Simulation summary

- PbAl2ZrO6 (P-3m1, No. 164): LDA calculated direct gap E_g,dir 1.204 eV
- ScNb2B4 (Immm): PET-OMAD-S (machine-learned potential) bulk modulus B_0 217 GPa
- FeRhCu4 (Amm2, No. 38): PBEsol volume 11.9 Å3/atom
- Au5Cd (P-62m, No. 189): PET-MAD-S 1.6 (machine-learned potential) (remark: without LO-TO splitting) top zone-centre optical mode 134 1/cm
- NaRb2TlCl6 (R-3): r2SCAN effective mass of electrons 0.61 m₀
- MoPdZn2 (P4/mmm, No. 123): r2SCAN ρ_0λ within the basal plane 8.940 10⁻¹⁶ Ω m², bulk resistivity × MFP, c direction 9.863 10⁻¹⁶ Ω m²
- hexagonal LiO, [0001]–[11-20] shear strain: +1.5%: r2SCAN mean nearest-neighbour distance 1.778 Å, shortest O–neighbor distance in the first coordination shell 1.528 Å, longest O–neighbour distance in the first coordination sphere 1.528 Å
- ScSb2Se2S2Br (C2/m, No. 12): SevenNet-0+D3(BJ) (machine-learned potential) volume 23.6 Å3/atom
- PtSn3S8 (R-3m, No. 166): BLYP volume 26.1 Å3/atom
- Cu5In (P-6m2, No. 187): r2SCAN mass density 8.832 g/cm3, mean nearest-neighbour distance 2.545 Å, lattice parameter a 2.753 Å, c-axis lattice parameter 12.39 Å, average distance from the Cu site to its 12 nearest neighbors 2.660 Å
- MgMoSe4 (P2/c, No. 13): PET-OMAD-S (machine-learned potential) G_H 18.95 GPa, Hill-averaged Young's modulus 50.90 GPa, VRH Poisson's ratio 0.343, longitudinal acoustic velocity (polycrystalline average) 3.866 km s⁻¹, shear sound speed (polycrystalline) 1.889 km s⁻¹, θ_D from elastic constants 223.0 K
- LaNi2P2 (I4/mmm, No. 139), +1% (001) biaxial strain: HSEsol+SOC calculated bandgap 0.00 eV [expt.: unstrained LaNi2P2 (I4/mmm): band gap 0 eV (a metal, no gap)]